DFT results

Formula; Symmetry; Case; Theory; Remark; Atomic volume [Å3/atom]; measured
Al2NP; R3m; +1.2% biaxial strain parallel to (0001); DFT-PBEsol; -; 15.2; -
CsAuAgCl3; Ama2; -; DFT-PBE; -; 34.9; -
ordered In0.5Al0.5P; P3m1; +0.5% biaxial strain parallel to (0001); GFN1-xTB (tight binding); -; 24.1; -
W3VS7Se; P3m1; -2% biaxial strain parallel to (0001); PBE+D3(BJ); -; 16.8; -
rock-salt NbC; -; under 3 GPa; DFT-PBEsol; -; 10.9; NbC (Fm-3m) at ambient pressure: volume 11.16 Å³/atom (diffraction)
BaSrTi2O6; R3m; -; DFT-PBEsol; -; 12.3; -
Pb4S3Se; Pmmm; -; DFT-PBEsol; -; 26.4; -
CaMnS2; I4_1/amd; -; DFT-PBE; -; 20.1; -
TiVCu2; Pmm2; -; DFT-PBE; -; 13.5; -
NbCd; Pmma; -; DFT-PBE; -; 19.5; -
InGaSbCl; P3m1; under 3 GPa; rev-vdW-DF2; -; 23.7; -
CuMg4As3; P-6m2; -; DFT-PBEsol; -; 21.0; -
CrMoO6; Pmm2; -; DFT-PBEsol; -; 13.8; -
wurtzite InN; P63mc; -2% biaxial strain in the (10-10) plane; DFT-PBE; -; 15.7; unstrained InN (P63mc): volume 15.39 Å³/atom (diffraction)
Ti3CoPd2Ge3; Amm2; -; optB88-vdW; -; 15.2; -
Mg2SiO4; Fd-3m; -; rigid-ion Morse (force field); -; 9.7; volume 9.36 Å³/atom (diffraction)
Hf2Zr2C3N; R-3m; -; PET-MAD-S 1.6 (machine-learned potential); -; 12.6; -
Cu2CdSnO4; P-3m1; +0.75% biaxial strain parallel to (0001); DFT-PBEsol; -; 14.6; -
Ta2Nb4C3; P-3m1; -; DFT-r2SCAN; -; 14.1; -
PbSnSb2; R3m; under 2 GPa; vdW-DF-C09; -; 36.9; -
ordered Si0.5Ge0.5; Pm; -0.8% [010] uniaxial strain; Tersoff (force field); -; 21.2; -
Cs2Pt; P6_3/mmc; -; MACE-MPA-0 (machine-learned potential); -; 42.1; -
MoSnS4; P-6m2; -; r2SCAN+D3(BJ); -; 20.1; -
Sn2Ge5C; R3m; -; DFT (LDA); -; 21.4; -
WTa3Se2Te6; P3m1; -; rev-vdW-DF2; -; 25.5; -
Sr2SeSO2; R3m; -; DFT-PBEsol; -; 21.3; -
NiTi2; Fm-3m; -; EAM (force field); -; 17.8; NiTi2 (Fd-3m): volume 14.94 Å³/atom (diffraction)
NiCo2S4; C2/m; -; DFT-PBE; -; 14.1; -
W2MoSe9; Cmmm; -; DFT-PBEsol; -; 31.8; -
Au2PbPSb; Amm2; +1.2% [010] uniaxial strain; DFT-PBEsol; -; 25.4; -
eta2-AlCu; -; -1.2% biaxial strain parallel to (100); PET-MAD-S 1.6 (machine-learned potential); -; 13.5; unstrained AlCu (C2/m): volume 14.03 Å³/atom (diffraction)
PdCl2; C2/m; -; vdW-DF2; doubtful: it relaxed to a cell whose proportions differ from the given one's by over 8%; 26.1; PdCl2 (Pnnm): volume 23.33 Å³/atom (diffraction)